First-principles data

- Cd3Hg3Zn2Se8 (space group Cmm2, No. 35), neutral mercury vacancy (site 1 of 2), 32-atom cell, from the pure elements: DFT (LDA) (remark: doubtful: it includes the strain energy of another functional's geometry) formation energy 2.54 eV
- Cr2C (dichromium carbide) (space group R-3m, No. 166), (11-20)-oriented surface, 4.1 Å film: DFT-PBEsol surface energy 3.69 J/m2
- KZnP (space group P-6m2): DFT-r2SCAN volume 24.3 Å³/atom; vs lab value: KZnP (P63/mmc): volume 24.48 Å³/atom (diffraction)
- LaNiGe (space group P63/mmc, No. 194): DFT-HSE06 density of states within about 0.2 eV of the Fermi level 0.648 states/eV per atom
- RuRhAl12 (space group Amm2), neutral Rh-on-Ru antisite, 56-atom cell, from the pure elements: DFT-r2SCAN formation energy 0.00 eV
- KNaHgTe2 (space group I-4m2, No. 119): SCAN+rVV10 calculated widest gap near the Fermi level 0.346 eV, calculated gap between filled and empty levels 0.346 eV
- Zn8STe7 (space group R3m), neutral Te vacancy (site 5 of 7), 48-atom cell, from the pure elements: DFT-HSE06 (remark: doubtful: the cells may differ in a second way, such as a distortion that only some of them made, so their differences needn't come from the stated change) formation energy 3.55 eV
- BaSr3SeTe3 (space group Amm2, No. 38): DFT-r2SCAN volume 37.5 Å³/atom
- CsSnSb (space group C2/m, No. 12), (110)-oriented surface, 8.4 Å film: BLYP ionization energy 3.32 eV
- Ba2Ir2SnSi (space group P4mm, No. 99), neutral iridium vacancy, 24-atom cell: HSE12s density of states within about 0.4 eV of the Fermi level 0.503 states/eV per atom
- L10 VIr (space group P4/mmm): vdW-DF-cx density of states within about 0.4 eV of the Fermi level 1.085 states/eV per atom
- Mg3Cd3S4Te2 (space group P3m1, No. 156): r2SCAN+D3(BJ) calculated widest gap near the Fermi level 0.485 eV, calculated gap between filled and empty levels 0.485 eV